## ReFePd (space group P3m1, No. 156)
r2SCAN results
remark: not the ground state; doubtful
K_0: 273 GPa

## KAlGe (space group P-6m2, No. 187)
PBEsol+D3(BJ) results
ΔH_f: -0.11 eV/atom

## ordered Cs0.5Rb0.5SrBi (space group P4mm, No. 99)
vdW-DF3-opt1 results
directionally averaged hole effective mass (harmonic mean): 0.738 m₀

## BaAu (space group P6_3/mmc, No. 194)
PBEsol results
cell volume per atom: 33.3 Å3/atom
observed: BaAu (Pnma): volume 32.83 Å³/atom (diffraction)

## LaScO2S (space group P4mm, No. 99)
r2SCAN results
remark: without LO-TO splitting
highest optical phonon frequency at Γ: 490 cm-1

## ordered CdS0.4Se0.6 (space group R-3m, No. 166)
r2SCAN+SOC results
remark: doubtful: it includes the strain energy of another functional's geometry
ΔH_f: -0.68 eV/atom

## NbTiMn4 (space group F-43m, No. 216)
r2SCAN results
remark: doubtful
DOS near E_F (about ±0.2 eV): 0.520 states/eV per atom
spin polarization near the Fermi level: 44.81 %
G_Hill: 94.27 GPa
Young's modulus (Voigt–Reuss–Hill average): 239.1 GPa
elastic stiffness c11: 294.5 GPa
elastic stiffness c12: 110.4 GPa

## H4NF-I, under an applied pressure of 3 GPa
HSE06 results
theoretical minimum direct band gap: 8.434 eV

## BaZn2Al2 (space group P4/mmm, No. 123)
PBEsol results
ΔH_f: -0.22 eV/atom

## akimotoite (MgSiO3) (space group R-3)
HSE06 results
remark: without LO-TO splitting
highest optical phonon frequency at Γ: 804 cm-1
observed: highest zone-centre phonon 802 cm⁻¹ (powder, 293 K, Raman spectroscopy)

## Cs2LiIrBr6 (space group P-3m1)
PBEsol results
remark: without LO-TO splitting
highest optical phonon frequency at Γ: 274 cm-1

## SrMgCuZn (space group R3m, No. 160)
HSE06 results
remark: without LO-TO splitting
highest optical phonon frequency at Γ: 279 cm-1

## TaW2Mo2C5 (space group P3m1, No. 156)
PBEsol results
remark: without LO-TO splitting
highest optical phonon frequency at Γ: 735 cm-1

## ordered Ta0.5Nb0.5Pt (space group C2/m, No. 12), (001) plane strained biaxially by +0.8%
PET-MAD-S 1.6 (machine-learned potential) results
remark: without LO-TO splitting
highest optical phonon frequency at Γ: 244 cm-1

## LiAgAl2Te2Se2 (space group C2)
BEEF-vdW results
remark: doubtful
directionally averaged hole effective mass (harmonic mean): 0.834 m₀

## ordered TiSiTe0.5Se0.5 (space group P4mm, No. 99), constrained to the Zr2Si2TeSe lattice
PBEsol results
remark: doubtful: a control may not isolate what it is meant to, or may not be quite as described
c-axis resistivity scaling figure of merit (ρ_0λ): 616.7 10⁻¹⁶ Ω m²

## ordered AgCl0.75Br0.25 (space group I-42m, No. 121), +0.75% axial strain in the [001] direction
r2SCAN results
average strain perpendicular to the loading direction: -0.384 %

## LiAl2NbO6 (space group R3, No. 146)
optB86b-vdW results
remark: doubtful
m_e*: 2.45 m₀

## NiS6F2 (space group C2/m)
rVV10 results
K_0: 25 GPa

## FeNi5 (space group P-62m, No. 189)
MACE-MPA-0 (machine-learned potential) results
ΔH_f: -0.04 eV/atom

## Ti3Pd5 (space group P4/mmm, No. 123), (110) plane strained biaxially by +0.8%
PET-MAD-S 1.6 (machine-learned potential) results
remark: without LO-TO splitting
highest optical phonon frequency at Γ: 231 cm-1

## HfSi5C6 (space group R3)
GW (G0W0 from PBE) results
theoretical minimum direct band gap: 2.850 eV

## Ti5Mo3 (space group Pmm2, No. 25)
OFR2 results
cell volume per atom: 16.1 Å3/atom

## ordered Mg0.5Zn0.5S (space group R-3m, No. 166)
SevenNet-0 (machine-learned potential) results
ΔH_f: -0.87 eV/atom